First-principles data

PET-OMat-S (machine-learned potential) run on cubic HfO₂ [Fm3̄m, no. 225] finished: Voigt–Reuss–Hill shear modulus = 116.3 GPa, Hill Young's modulus EH = 301.6 GPa, elastic stiffness coefficient c11 = 559.4 GPa, elastic stiffness coefficient c12 = 91.23 GPa, elastic stiffness coefficient c44 = 69.80 GPa, VRH Poisson's ratio = 0.297 [measured: HfO2 (P21/c): shear modulus = 109.2 GPa (powder, sonic resonance at room temperature); HfO2 (phase not stated): Young's modulus = 220 GPa, Poisson's ratio = 0.25 (bulk value)]